Compound, Space group, Case, experimental value, Theory, Remark, Result
K2GeAs2, P-4m2, -, -, r²SCAN+rVV10, -, formation energy from the elements -0.26 eV atom⁻¹
MgHF, C2/m, -, -, "HSE06, of the electrons alone, at long wavelengths", -, linear birefringence 0.166; refr. index 1.421
intermetallic IrBe3, P63/mmc, -, -, DFT (r2SCAN), -, cell volume per atom 9.5 Å3/atom
RbSrAs (rubidium strontium arsenide), P63/mmc, -, -, r²SCAN+rVV10, -, cell volume per atom 31.0 Å3/atom
Tl2CdBr8, P-3, -, -, rev-vdW-DF2, -, net magnetic moment μ 0.00 μB/atom
cuprous chromite (CuCrO2), I41/amd, -, -, r²SCAN+U, -, net magnetic moment μ 0.00 μB/atom
shandite-type Rh3Tl2S2, -, -, -, "phonons alone in r²SCAN, at 300 K", -, electronic mean free path ℓ at T = 300 K calculated with r²SCAN 2.5 nm
Li3CuBr3Cl, P3m1, -, -, DFT (r2SCAN), -, net magnetic moment μ 0.00 μB/atom
CuInGeSe4, I-4, -, -, DFT (r2SCAN), -, net magnetic moment μ 0.00 μB/atom
Ni3ZnInGe (nickel zinc indium germanide), P-6m2, spin polarization neglected, -, DFT (r2SCAN), -, cell volume per atom 14.7 Å3/atom
BaAu2S8O28, I422, -, -, r²SCAN+rVV10, -, net magnetic moment μ 0.00 μB/atom
PaRhGa2, Cmcm, -, -, DFT (PBE), -, net magnetic moment μ 0.00 μB/atom
Ni2H (nickel hydride), R3m, -, -, DFT (r2SCAN), -, cell volume per atom 8.1 Å3/atom
Hg3Tl4, I-43d, -, -, "PBEsol, Reuss's bound at 300 K", -, Reuss-averaged bulk modulus at 300 K (PBEsol) 27.6 GPa
intermetallic YbPdTl, P-62m, -, volume = 22.35 Å³/atom (diffraction), DFT (r2SCAN), -, cell volume per atom 22.4 Å3/atom
Ge2Se3Cl2, Cm, -, -, DFT (r2SCAN), -, cell volume per atom 29.8 Å3/atom
Li2TiP2 (lithium titanium phosphide), P-3m1, -, -, DFT (r2SCAN), -, cell volume per atom 15.5 Å3/atom
intermetallic LiReGa2, I4/mmm, -, -, DFT (r2SCAN), -, crystal density 10.24 g/cm3; cohesive energy of the solid 3.80 eV atom⁻¹; Fermi-level density of states 0.07 per eV per atom
SrRu2B2 (strontium ruthenium boride), I4/mmm, -, -, DFT (r2SCAN), -, crystal density 6.17 g/cm3; cohesive energy of the solid 5.76 eV atom⁻¹; Fermi-level density of states 0.419 per eV per atom
Li5Pt2P2 (lithium platinum phosphide), R-3m, "wavelength: 633, thickness: 10", -, DFT (r2SCAN), -, lowest plasma energy Ep over electric-field directions 0.76 eV; optical reflectance for 633 nm light 52 %; −Re(ε)/Im(ε) at a wavelength of 633 nm 0.22; color coordinate L* 77; redness (a*) -5; CIELAB yellow-blue coordinate b* 16
Cu3VSe4, P-43m, -, -, hybrid DFT (HSE06), -, theoretical minimum direct energy gap 2.03 eV
LiCaN (lithium calcium nitride), P4/nmm, -, "LiCaN (Pnma): formation enthalpy = -217 kJ/mol (powder, high-temperature oxide melt drop solution calorimetry)", DFT (r2SCAN), -, formation energy from the elements -0.70 eV atom⁻¹
Li2ZnF4, C2/m, -, -, r²SCAN+rVV10, without LO-TO splitting, highest-frequency Γ mode without LO–TO splitting 583 cm-1
Tl2PbSb (thallium lead antimonide), P4/nmm, -, -, DFT (r2SCAN), -, formation energy from the elements 0.01 eV atom⁻¹
calcium hexafluorotitanate (CaTiF6), Fm-3m, -, -, DFT (r2SCAN), -, static dielectric constant ε0 5.9
ReAlSi, I4mm, -, -, DFT (r2SCAN), -, "direction-averaged CLTE at 300 K (full QHA with r2SCAN) 6.6 ppm/°C; absolute ratio of negative- to positive-Grüneisen mode contributions to thermal expansion at 300 K, calculated with r²SCAN 0.0 %"
rhodium oxyhydroxide (RhO(OH)), Pmn21, -, -, an optimally tuned hybrid (PBE-based), -, tuned fraction of short-range exact exchange 15.1 %; second central moment of the Wannier function used in the tuning procedure 2.69 Å²
CaSnI4 (calcium tin iodide), Pmm2, -, -, "a calculation of effective masses (r²SCAN on HSE06+D3's structure, without spin-orbit coupling)", -, "average hole effective mass 0.54 m₀; conduction-band density of states effective mass 1.10 m₀; lightest principal electron mass 0.09 m₀; electron effective mass in the heaviest direction 23.58 m₀; energy of the next band above the CBM at the same k-point, relative to the CBM 1.35 eV; DOS effective mass md* for holes 0.86 m₀"
SrMgH4 (strontium magnesium hydride), Cmc21, -, -, r²SCAN+rVV10, -, dn_avg/dP 10.33 10⁻³ per GPa; highest photoelastic stress coefficient 8.06 per TPa; largest longitudinal-mode acousto-optic figure of merit 6.55 10⁻¹⁵ s³/kg; largest Brillouin scattering figure of merit n⁷p²/ρv 326 10⁻⁹ m² s/kg
CaTh2N2F4, I4/mmm, -, -, DFT (r2SCAN), -, crystal density 7.33 g/cm3; E_hull (compound itself excluded from the hull) 15 meV per atom; cohesive energy of the solid 6.50 eV atom⁻¹
BeRh2SiO6, P-6m2, -, -, DFT (r2SCAN), -, formation energy from the elements -1.57 eV atom⁻¹
AgSe2 (silver selenide), Pa-3, -, -, anisotropic Eliashberg theory in PBEsol, -, Tc (aniso. Eliashberg) 2.6 K